monoclinic Au4 Co1 S7 Sn2 [C2]; mBEEF (remark: not the ground state); largest local spin magnetic moment μ$_{spin}$ 2.419 Bohr magnetons
KNp2Te6 [Immm]; vdW-DF2 (remark: doubtful: the k-mesh, or the interpolation on it, may be too coarse); largest local spin magnetic moment μ$_{spin}$ 3.391 Bohr magnetons
VI$_3$ (vanadium(III) iodide), two-dimensional crystal; r2SCAN+rVV10 (remark: doubtful: the cells may be in different spin or electronic states, so their differences needn't come from the stated change); largest local spin magnetic moment μ$_{spin}$ 2.113 Bohr magnetons
layered lithium chromite, spins alternating (10-11) planes; PBE0; largest local spin magnetic moment μ$_{spin}$ 2.841 Bohr magnetons [expt.: LiCrO2 (R-3m): ordered moment = 2.68 μB (for Cr, neutron diffraction)]
monoclinic Mn1 O4 [P2/m], spins ferromagnetic; HSE06+D3(BJ); largest local spin magnetic moment μ$_{spin}$ 2.955 Bohr magnetons
monoclinic Cu2 S5 Sr2 U1 [C2/m]; HISS; largest local spin magnetic moment μ$_{spin}$ 1.877 Bohr magnetons
tetragonal Ba1 Cr1 S2 [P4/nmm], spins up-down-up-down; WC; largest local spin magnetic moment μ$_{spin}$ 3.483 Bohr magnetons; total energy with respect to the solution started from parallel spins -4.955 meV per Cr atom
MgMnO3 [Cmcm]; HSE06 (remark: not the ground state); largest local spin magnetic moment μ$_{spin}$ 2.717 Bohr magnetons [expt.: MgMnO3 (R-3): ordered moment = 2.527 μB (for Mn, 3 K, powder neutron diffraction)]
rhombohedral C$_6$H$_{18}$Cr$_2$N$_{12}$ [R$\bar{3}$], +1.6% uniaxial strain along [1-100], other dimensions held; rVV10; largest local spin magnetic moment μ$_{spin}$ 2.666 Bohr magnetons; E$_{strain}$ 0.221 meV atom⁻¹; uniaxial stress σ (positive in tension) 0.441 GPa
monoclinic Bi1 F5 Ni1 [C2/c], spins up-down-up-down; LDA+U; largest local spin magnetic moment μ$_{spin}$ 1.701 Bohr magnetons; energy relative to the FM-initialized state -15.93 meV per Ni atom
Rb2LiNiF6 [Fm-3m], spins alternating (001) planes; AM05 (remark: doubtful: the cells may differ in a second way, such as a distortion that only some of them made, so their differences needn't come from the stated change); largest local spin magnetic moment μ$_{spin}$ 0.766 Bohr magnetons
tetragonal Cl1 Ho1 O4 Sb2 [P4/mmm]; r2SCAN+SOC; largest local spin magnetic moment μ$_{spin}$ 3.813 Bohr magnetons; maximum absolute m$_{orb}$ over all atomic sites 0.977 Bohr magnetons
AuCu3-type USn$_3$; PBEsol+SOC (remark: not the ground state; doubtful); largest local spin magnetic moment μ$_{spin}$ 0.865 Bohr magnetons
monoclinic C$_4$H$_{12}$Br$_4$CuN$_2$ [C2/c], at 12 GPa; HSE06+D3; largest local spin magnetic moment μ$_{spin}$ 0.512 Bohr magnetons
tetragonal Ag1 F6 Ho1 Rb2 [I4/m], on the lattice of Rb2NaHoF6; PBEsol; largest local spin magnetic moment μ$_{spin}$ 3.819 Bohr magnetons
YFe2CoC [P4/mmm]; rVV10 (remark: doubtful: the result may owe much to the strain of another method's geometry); largest local spin magnetic moment μ$_{spin}$ 1.101 Bohr magnetons
monoclinic Nb1 S6 Sn1 V1 [Cm]; HSE06+D3(BJ); largest local spin magnetic moment μ$_{spin}$ 1.723 Bohr magnetons
monoclinic C$_{16}$H$_{24}$Cl$_4$CuN$_2$ [C2]; TPSSh; largest local spin magnetic moment μ$_{spin}$ 0.561 Bohr magnetons
rhombohedral Br6 Ca2 Mn1 [R$\bar{3}$]; vdW-DF-C09; largest local spin magnetic moment μ$_{spin}$ 4.611 Bohr magnetons
cubic C$_4$H$_{12}$Br$_4$FeP [F$\bar{4}$3m], +1% biaxial strain in the (001) plane; r2SCAN+rVV10; largest local spin magnetic moment μ$_{spin}$ 3.861 Bohr magnetons
trigonal B2 Ba1 Be2 F2 Ni1 O6 [P$\bar{3}$]; HSE06; largest local spin magnetic moment μ$_{spin}$ 1.750 Bohr magnetons
tetragonal Ba1 Co1 H1 O2 [P4/mmm]; sX-LDA; largest local spin magnetic moment μ$_{spin}$ 2.631 Bohr magnetons
triclinic Cl7 Fe1 Te1 [P1], at 2 GPa; r2SCAN0; largest local spin magnetic moment μ$_{spin}$ 4.065 Bohr magnetons
Sr3Ru2O7 [I4/mmm]; r²SCAN (remark: doubtful: two programs disagree under PBEsol); largest local spin magnetic moment μ$_{spin}$ 1.429 Bohr magnetons